Within r²SCAN+rVV10, the short-circuited Re/wz-Al0.67Sc0.33N/Re heterostructure with all layers (0001)-oriented (8 cation planes thick, ordered alloy with zigzag chains of the rarer cation, hcp Re strained to fit the film, abrupt single-domain model) (remark: not checked against measurements) is found to have a normalized out-of-plane polarization P/P_bulk in the middle of the film of 101 %.
A chlorine-for-nitrogen substitution in cubic boron nitride (charge +1, 1 unpaired electron, no free-carrier scattering, 1e20 defects/cm³) was studied in r²SCAN + T-matrix and Boltzmann transport (remark: this method missed its lab check on dopants that give free carriers; the defect's scattering is probably a little low; leaves out scattering by the defect's spin or reorientation), where its average inverse phonon lifetime due to defects at 3 THz equals 0.15 ns⁻¹, its average inverse phonon lifetime due to defects at 4 THz equals 0.52 ns⁻¹, its average inverse phonon lifetime due to defects at 6 THz equals 3.6 ns⁻¹, its average inverse phonon lifetime due to defects at 8 THz equals 21 ns⁻¹, its average inverse phonon lifetime due to defects at 12 THz equals 230 ns⁻¹ and its average inverse phonon lifetime due to defects at 16 THz equals 140 ns⁻¹.
the reaction 3 TiSi(s) + SiCl4(g) → 2 TiSi2(s) + TiCl4(g) was studied in optB88-vdW//rev-vdW-DF2 (remark: this method missed its lab check, putting depositions too far uphill), where its reaction energy without zero-point or thermal corrections equals -0.42 eV, its reaction free energy at 200 °C with each gas at 1 bar equals -0.58 eV, its reaction free energy at 300 °C with each gas at 1 bar equals -0.61 eV and its reaction free energy at 400 °C with each gas at 1 bar equals -0.64 eV.
The reaction O-H* + Hf(NMe2)4 → O-Hf(NMe2)3* + HNMe2 (Hf(NMe2)4 = tetrakis(dimethylamido)hafnium) at a full inhibitor layer of tris(dimethylamino)(methyl)silane (bound by SiMe(NMe2)3 + H* → SiC5H15N2* + C2H7N; 1.4 per nm²), less one molecule per cell, on amorphous SiO2 with 4.1 OH per nm² (1.45 nm² cell) was studied in HSE06-D3(BJ)//r²SCAN+rVV10 (remark: not checked against measurements; one patch of a glass that a learned potential made; other bonds change too; the slab has a lower form), where its ΔE_rxn (separated reactants → adsorbed products) equals -3.01 eV and its ΔE_r for non-interacting reactants going to non-interacting products equals -2.34 eV.
Within ωB97M-V/C-PCM//B3LYP-D4, the oxidative attack of aqueous HO2⁻ on the Si–Sn bond of the Si(OH)3–SnH3 cluster model of SiGeSn (3 further explicit waters, etchant at 1 mol/L, multistep oxidation) (remark: this method missed its lab check; in ωB97M-V/SMD it lies below a neighboring minimum, so is no barrier from that side) is found to have a G_rel of TS2 (Sn–O formation, Si–Sn and O–O scission, H-transfer, 25 °C, zero at isolated reactants) of -17.5 kJ/mol.
Within HISS, vacant O site in amorphous Ga–Zn oxide (Ga:Zn = 1:5) (mean over samples, Fermi level at the conduction band minimum, against ½O2) (remark: a learned potential made the glass; not checked against measurements) is found to have a combined formation (lowest) and long-range migration energy, E_f + E_b, in the +2 charge state of 5.42 eV.
Within r²SCAN+rVV10, polar orthorhombic (Pca21) Hf0.5Zr0.5O2 with Mn on 3.12% of the cation sites and compensating vacancies on 1.56% of the O sites (stress-free, one quasi-random Zr16Hf15MnO63 cell) is found to have an ε_r^S (static, mean) of 22.9, a static dielectric constant along the long a axis at fixed strain of 20.0, a strain-clamped static dielectric constant ε_bb of 24.2 and a polar-axis (c) static dielectric constant, strain-clamped of 24.5.
A surface Ru atom (bonded to 6 Al and 4 Ru, and to N of the adsorbate; 0.1 Å above the adsorbate-free surface's top heavy atom; one of 2 alike) beside adsorbed atomic N on pristine RuAl (110) facet (coverage 1.00 per nm²) was studied in PBEsol ΔSCF on r²SCAN+rVV10 geometries (remark: its lab check passed, but had no case like this), where its binding energy offset of the ruthenium 3d5/2 photoemission peak from the substrate's own peak equals 0.67 eV.
wurtzite Al0.67Sc0.33N with In on 16.7% of the cation sites (stress-free, one quasi-random Al24Sc16In8N48 cell, single domain) was studied in DFT-LDA (remark: not checked against measurements), where its piezoelectric tensor element e33 equals 2.46 C m⁻², its piezoelectric tensor element e31 equals -0.74 C m⁻², its piezoelectric tensor element e15 equals -0.30 C m⁻² and its e31,f equals -2.42 C m⁻².
the gas-phase reaction Hdmpd → dmpd + H (Hdmpd: 2,4-dimethyl-1,3-pentadiene, dmpd: 2,4-dimethylpentadienyl) was studied in optB88-vdW//PBE0-D3(BJ) (remark: not checked against measurements), where its molar reaction enthalpy at 298 K equals 334.5 kJ/mol.
Within DD-r²SCAN, a pair made of a fluorine-for-oxygen substitution and interstitial hydrogen in monoclinic gallium(III) oxide (in its lowest form at each charge) (remark: not checked against measurements) is found to have a relaxation volume in charge state 0 of 6.8 Å3, a formation energy sensitivity to equibiaxial tensile strain in the (001) plane for the defect with charge 0, ∂E_form/∂ε of -42 meV/% and a slope of defect formation energy vs. axial tensile strain, uniaxial stress in the [100] direction, q = 0 of -32 meV/%.
The reaction SiH3* + H* → SiH2* + H2(g) (elimination from an adsorbed fragment; the group's H leaves with the other site's H) at the two atoms of one dimer (Si-SiH3 and Si-H) on otherwise H-terminated Si(001)-(2×1) (2.36 nm² cell) was studied in r²SCAN+rVV10 (remark: not checked against measurements; the path's product lies well above the lowest), where its overall reaction energy, products separated equals 2.66 eV, its reaction energy, final state = products on the surface before desorption equals 2.64 eV and its product desorption energy equals 0.02 eV.
Interstitial phosphorus in GeAsSe [No. 52] was studied in r²SCAN+rVV10 with HSE06 band edges (remark: a lower state may be missing; a further charge may be stable), where its lowest stable charge state q equals -1 e.
As measured, Li2AuGa (F-43m) has a = 6.188 Å (diffraction). Li2AuGa [No. 216] was studied in DFT (PBEsol), where its unit cell dimension a equals 6.1395 Å.
Within PBE0-D3(BJ)//ωB97X-D3(BJ), gaseous Ga(vinyl) (name: vinylgallium) (remark: not checked against measurements) is found to have a vertical ionization energy of 7.96 eV and an AIE of 7.77 eV.
Within DFT (PBEsol), interstitial Cr in C [Fd-3m] (in the lowest form on its migration path) (remark: a rival form or path lies close; the same calculation in r2SCAN missed its lab check) is found to have a lowest eigenvalue of the elastic dipole tensor in charge state 0 (positive for lattice expansion) of 24.1 eV, a middle principal value of the elastic dipole tensor P_ij at q = 0 (positive = expands the crystal) of 46.8 eV and a maximum eigenvalue of the elastic dipole tensor P_ij for q = 0 (positive = expansive) of 72.5 eV.